Au9MnNb2 (space group No. 123) was studied in r2SCAN meta-GGA, where its density of electronic states g(E) within roughly 0.4 eV on either side of the Fermi level equals 0.711 states/eV per atom, its degree of spin polarisation around E_F equals -5.70 % and its highest spin moment of any atom equals 4.354 μB.
Mg2GePbP4 (space group I-4) was studied in SevenNet-0 (machine-learned potential), where its K_0 equals 50 GPa.
Within DFT-LDA, iron germanium telluride (space group No. 194) is found to have a density of electronic states g(E) within roughly 0.4 eV on either side of the Fermi level of 0.670 states/eV per atom, a degree of spin polarisation around E_F of -9.46 % and a highest spin moment of any atom of 2.661 μB. In experiments on it, the ordered moment is 1.625 μB (for Fe, saturation moment per Fe at 0 K).
C12H16Cl2AuN4O2 (space group No. 2) (pressurized to 4 GPa) was studied in r2SCAN+D3(BJ), where its average volume per atom equals 8.4 A^3/atom.
Within HISS, PtCu5TaTi (space group No. 25) ((001) biaxial strain, ε = -3.6%) is found to have a density of electronic states g(E) within roughly 0.2 eV on either side of the Fermi level of 0.460 states/eV per atom.
Within SCAN, arsenic monoselenide (space group No. 14) is found to have a computed lowest direct band-gap energy E_dir of 1.660 eV.
Mg3CdS4 (space group No. 121) was studied in r2SCAN meta-GGA, where its computed band gap equals 3.34 eV.
NbB2 (space group P6/mmm) (on the lattice of WB2) was studied in DFT (PBEsol), where its C13 equals 263.5 GPa, its C33 equals 471.6 GPa, its C44 equals 272.6 GPa, its ν_VRH equals 0.230, its longitudinal sound speed in the polycrystalline material equals 9.637 km/s and its shear sound speed (polycrystalline) equals 5.707 km/s.
BiPbAsS5 (space group No. 2) was studied in SevenNet-0 (machine-learned potential), where its VRH shear modulus G equals 8.00 GPa, its modulus of elasticity (Hill average) equals 20.03 GPa, its ν_VRH equals 0.252, its longitudinal sound speed in the polycrystalline material equals 2.200 km/s, its shear sound speed (polycrystalline) equals 1.266 km/s and its Debye characteristic temperature from elastic data equals 139.4 K.
Fe6MgAs4 (space group No. 187) was studied in PET-OMat-S (machine-learned potential), where its average volume per atom equals 13.1 A^3/atom.
Within optB86b-vdW, Zn2Ni6N (space group No. 123) (remark: doubtful: it includes the strain energy of another functional's geometry) is found to have an enthalpy of formation of -0.18 eV per atom.
Within HSE12s, Cu3SrBa2As3 (space group No. 155) (R32-ordered, unlike-pair fraction 58%) (remark: doubtful) is found to have a computed band gap of 0.44 eV.